| compound | space group | system | theory | remark | calculated electronic band gap [eV] | lab value |
|---|---|---|---|---|---|---|
| Mg3NiO4 | Pm-3m | - | PBEsol | - | 1.08 | - |
| ordered InGa0.5Al0.5S3 | P-6m2 | under 1 GPa | PBEsol | - | 0.18 | - |
| Na4AgAlSn2 | C2/m | - | revPBE | - | 0.00 | - |
| ordered Zr0.5Ti0.5VN2 | P2/m | biaxially strained by +2.4% in the (001) plane | r²SCAN | doubtful | 0.00 | - |
| ordered Hg0.5Cd0.5Te | P-4m2 | - | PBE+D3(BJ) | - | 0.00 | - |
| HfZr2CN2 | P3m1 | under 8 GPa | LDA | - | 0.00 | - |
| cuprous aluminum chloride | P2/m | -1.2% uniaxial deformation along [100] | HSE06 | - | 3.58 | unstrained CuAlCl4 (P-42c): optical gap = 4.39 eV (powder, diffuse reflectance) |
| Ni4AlAs3 | P-6m2 | -1.5% uniaxial deformation along [0001], cell otherwise fixed | PBE | - | 0.00 | - |
| diplatinum silicide | P6_3/mmc | - | r2SCAN+rVV10 | - | 0.00 | - |
| GaAl2BN4 | P3m1 | under 3 GPa | HSE06@PBE | - | 4.96 | - |
| RuBiO3 | R-3 | - | optB88-vdW | - | 0.00 | - |
| Mg4Ta2Se9 | P-3c1 | - | HSE06@PBE | - | 1.35 | - |